DFT results

Compound  Space group  Case  Theory  Remark  Result  observed
Al3In4As2P5  R3m  -  DFT (r2SCAN)  -  formation enthalpy -0.49 eV atom⁻¹  -
zincblende boron phosphide  -  -2.4% [001] uniaxial strain  DFT (PBEsol)  -  volume per atom 11.4 Å3/atom  unstrained BP (F-43m): volume 11.68 Å³/atom (diffraction)
CuPd2Pt  Cmmm  -  PET-OMat-S (machine-learned potential)  without LO-TO splitting  highest phonon wavenumber at q = 0 (without LO–TO splitting) 233 1/cm  -
AlZnCu4Zr2  P-3m1  at the lattice parameters of Zr2Ni4ZnAl  DFT (r2SCAN)  -  N(E) within ~0.2 eV of EF 0.440 states/eV per atom  -